Computed values

monoclinic gallium telluride, uniaxial [010] strain of +1.5% by rVV10 (remark: without LO-TO splitting) -> highest phonon wavenumber at q = 0 (without LO–TO splitting) 260 cm-1 [measured: unstrained GaTe (C2/m): highest zone-centre phonon 284 cm⁻¹ (Raman scattering)]
HfMoZrCN2 (Cmcm), under an applied pressure of 16 GPa by HSE06 -> density of states N(E) averaged over approximately EF ± 0.4 eV 0.425 states/eV per atom
pyrite-type SiAs2 (Pa-3) by PBEsol -> B0 90 GPa
ZrNi2Cu (I4/mmm) by r2SCAN-L -> formation energy from the elements -0.31 eV per atom